{"compound": "LiGaTeS", "space_group": "Pna21, orthorhombic", "system": "temperature: 300", "method": "Boltzmann equation in r2SCAN", "Tr(κL)/3 at 300 K from DFT (r2SCAN) and the Boltzmann transport equation [W/(m K)]": 5.38, "minimum over directions of the lattice thermal conductivity κl at 300 K from r2SCAN Boltzmann transport [W/(m K)]": 4.88, "ratio of maximum to minimum directional lattice thermal conductivity at 300 K from the Boltzmann transport equation with the r2SCAN functional": 1.29, "mean relative phonon linewidth at 300 K (BTE, r2SCAN) [%]": 1.70, "off-diagonal share of the lattice thermal conductivity at 300 K from r2SCAN Boltzmann transport [%]": 1.53}
{"compound": "(20-1)-oriented Dy2PdGa3 surface", "space_group": "Cm, monoclinic", "method": "r2SCAN", "surface formation energy [J/m2]": 1.1}
{"compound": "(100)-oriented CuPS surface", "space_group": "Pnma, orthorhombic", "method": "r2SCAN+rVV10", "workfunction [eV]": 4.4}
{"compound": "Cu2WO4", "space_group": "P-1, triclinic", "method": "AMSET without the carriers' screening of phonons (r2SCAN's bands fitted to HSE06's, with spin-orbit coupling)", "electron mobility at 900 K (AMSET) [cm²/Vs]": 0.0, "S (AMSET, ne = 10¹⁹ cm⁻³, T = 900 K) [μV K⁻¹]": -584, "AMSET electron mobility along the second-best axis at 900 K [cm²/Vs]": 0.0, "inverse electron lifetime due to polar phonons in the impurity-free crystal at 900 K [per ps]": 702.5, "relative contribution of polar optical phonons to electron scattering in the pure crystal at 900 K [%]": 90, "electron conductivity σn at 900 K (10¹⁹ electrons/cm³, AMSET) [S/cm]": 0.00}
{"compound": "Y3AlO6", "space_group": "Cmc21, orthorhombic", "method": "DD-RSH-CAM with spin-orbit coupling", "calculated minimum direct energy gap less the fundamental gap with the dielectric-dependent range-separated hybrid DD-RSH-CAM [eV]": 0.13}
{"compound": "HgGa4Sb4Te", "space_group": "R3m, rhombohedral", "method": "HSE06", "calculated bandgap [eV]": 0.6}
{"compound": "SrAgP", "space_group": "P63/mmc", "method": "DD-RSH-CAM with spin-orbit coupling", "calculated minimum direct energy gap less the fundamental gap with the dielectric-dependent range-separated hybrid DD-RSH-CAM [eV]": 0.00}
{"compound": "(101)-oriented Lu4Ni2C5 surface", "space_group": "Pmm2, orthorhombic", "system": "spin polarization neglected", "method": "r2SCAN", "surface formation energy [J/m2]": 1.5}
{"compound": "LiSrCu", "space_group": "Pnma, orthorhombic", "method": "r2SCAN, from the Fermi surface", "⟨ħω_p⟩ [eV]": 3.63}
{"compound": "BiCo2BP2O10", "space_group": "P21/m", "method": "r2SCAN+U", "bulk modulus B [GPa]": 117}
{"compound": "Tl3FeCl5", "space_group": "I4/mcm, tetragonal", "method": "r2SCAN", "calculated Eg^dir [eV]": 0.92}
{"compound": "(013)-oriented Ni2Ru surface", "space_group": "Immm, orthorhombic", "method": "r2SCAN", "workfunction [eV]": 5.1}
{"compound": "thallium bismuth diselenide (TlBiSe2)", "space_group": "R-3m, rhombohedral", "expt.": "thermal conductivity = 1.1 W/(m K) (300 K, less the electrons' part)", "method": "r2SCAN+rVV10", "a-axis lattice thermal conductivity at 300 K (r2SCAN, phonon BTE) [W/(m K)]": 1.18, "b-axis lattice thermal conductivity at 300 K from the Boltzmann transport equation with r2SCAN [W/(m K)]": 1.18, "κph ∥ c (300 K, BTE, r2SCAN) [W/(m K)]": 0.93, "phonon mean free path at 50% cumulative lattice thermal conductivity at 300 K (BTE, r2SCAN) [nm]": 9.9, "isotropic average of the lattice thermal conductivity tensor at 300 K without isotopic disorder (phonon Boltzmann equation, r2SCAN meta-GGA) [W/(m K)]": 1.10, "four-phonon contribution to the total scattering rate of heat-carrying phonons at 300 K (BTE, r2SCAN) [%]": 14.4}
{"compound": "InZr2Se4", "space_group": "P2/m, monoclinic", "method": "r2SCAN+rVV10", "modulus of elasticity in shear [GPa]": 20, "modulus of elasticity in tension [GPa]": 51}
{"compound": "AlGeSe3", "space_group": "P-31m", "method": "r2SCAN, of the electrons alone, at long wavelengths", "linear birefringence": 0.808, "optical index n": 2.752}
{"compound": "stannite Cu2CdSiTe4", "space_group": "I-42m, tetragonal", "method": "derived from AMSET without the carriers' screening of phonons (r2SCAN's bands fitted to HSE06's, with spin-orbit coupling), and from the phonons' Boltzmann equation (r2SCAN)", "p-type zT_max at 600 K with κ_lat extrapolated from 300 K": 0.476}